Calculated properties

GGA-PBEsol predicts that scheelite-type europium(II) tungstate has an a-axis length of 5.330 Å and a lattice parameter c of 11.549 Å. When it is measured, a = 5.411, c = 11.936 Å (scheelite type).
rVV10 gives orthoferrite SmFeO3 in Pnma an a-axis length of 5.732 Å, a b of 7.739 Å and a lattice parameter c of 5.416 Å. When it is measured, a = 5.402, b = 5.591, c = 7.711 Å (orthorhombic perovskite, 300 K, Pbnm setting, powder XRD, on the paper's own axes).
GGA-PBE gives spinel zinc cobaltite an a-axis length of 8.158 Å. Experimentally, ZnCo2O4 (Fd-3m) has a = 8.124 Å (spinel).
PBE+U gives BaV2O6·H2O in P2_12_12_1 an a-axis length of 7.456 Å, a b of 9.089 Å and a lattice parameter c of 10.301 Å.
revPBE+D3 gives praseodymium hexaboride (PrB6) in Pm-3m an a-axis length of 4.108 Å. When PrB6 (Pm-3m) is measured, a = 4.133 Å.
r2SCANh predicts that europium diselenide (EuSe2) in I4/mcm has an a-axis length of 6.395 Å and a lattice parameter c of 7.795 Å. When it is measured, a = 6.396, c = 7.859 Å (tetragonal, single crystal, 273 K, single-crystal X-ray diffraction).
HSE06+D3 gives ZnSb2O6 in P42/mnm an a-axis length of 4.646 Å and a lattice parameter c of 9.226 Å. When it is measured, a = 4.664, c = 9.263 Å (diffraction).
B3LYP gives perovskite terbium scandate an a-axis length of 5.754 Å, a b of 8.003 Å and a lattice parameter c of 5.477 Å. In experiments on it, a = 5.73, b = 7.916, c = 5.464 Å (orthorhombic perovskite, Pnma setting, powder X-ray diffraction, on the paper's own axes).
r2SCAN+D3 gives LiCu3TiS4 in P-43m an a-axis length of 5.427 Å. As measured, it has a = 5.506 Å (single crystal, 293 K, single-crystal X-ray diffraction).
vdW-DF2 gives terbium iron garnet (Tb3Fe5O12) in Ia-3d an a-axis length of 12.660 Å. Measurements on it find a = 12.434 Å (garnet, 290 K, neutron powder diffraction).
r²SCAN gives BN in F-43m an a-axis length of 3.610 Å. In the lab, BN (F-43m) shows a = 3.615 Å (cubic (fcc)).
r2SCAN+D3 predicts that orthorhombic LuFeO3 in Pnma has an a-axis length of 5.543 Å, a b of 7.533 Å and a lattice parameter c of 5.173 Å. Experiment gives it a = 5.547, b = 7.565, c = 5.213 Å (diffraction, on the paper's own axes).
rVV10 predicts that covellite CuS in P63/mmc has an a-axis length of 3.826 Å and a lattice parameter c of 16.632 Å. Experiment gives it a = 3.79 Å (covellite).
B3LYP predicts that chromium(III) fluoride (CrF3) in R-3c has an a-axis length of 5.196 Å and a lattice parameter c of 13.253 Å. Measurements on it find a = 4.98, c = 13.22 Å (trigonal).
optB86b-vdW predicts that perite BiClO2Pb has an a-axis length of 5.655 Å, a b of 12.361 Å and a lattice parameter c of 5.608 Å. When it is measured, a = 5.627, b = 12.425, c = 5.575 Å (diffraction, on the paper's own axes).
vdW-DF-cx gives zircon gadolinium vanadate an a-axis length of 7.202 Å and a lattice parameter c of 6.322 Å. In experiments on it, a = 7.18, c = 6.3 Å (ZrSiO4 type).
OFR2 predicts that SSeZr in P3m1 has an a-axis length of 3.709 Å and a lattice parameter c of 6.080 Å.
BLYP predicts that thorium sesquisulfide (Th2S3) in Pnma has an a-axis length of 11.035 Å, a b of 3.988 Å and a lattice parameter c of 11.300 Å. As measured, it has a = 10.99, b = 3.96, c = 10.85 Å (diffraction, on the paper's own axes).
vdW-DF3-opt2 predicts that CeP12Ru4 in Im-3 has an a-axis length of 8.065 Å. As measured, CeP12Ru4 (Im-3) has a = 8.042 Å (polycrystal, X-ray diffraction).
r²SCAN gives B5BaKO9 in P2_1/c an a-axis length of 6.704 Å, a b of 14.549 Å, a lattice parameter c of 8.502 Å and a β of 104.43 °.
r2SCAN+D3 gives barium nickel tungstate (Ba2NiWO6) in Fm-3m an a-axis length of 8.044 Å. In the lab, it shows a = 8.075 Å (polycrystal, powder X-ray diffraction).
BLYP gives potassium tetracyanocadmate (K2Cd(CN)4) in Fd-3m an a-axis length of 13.211 Å. Experiment gives it a = 12.84 Å (spinel).
r2SCAN+rVV10 predicts that barium nickel tantalate (Ba3NiTa2O9) in P-3m1 has an a-axis length of 5.736 Å and a lattice parameter c of 7.059 Å. As measured, it has a = 5.755, c = 7.075 Å (1:2 ordered hexagonal perovskite).
HSE gives B2 TiOs in Pm-3m an a-axis length of 3.072 Å. When it is measured, a = 3.077 Å (B2).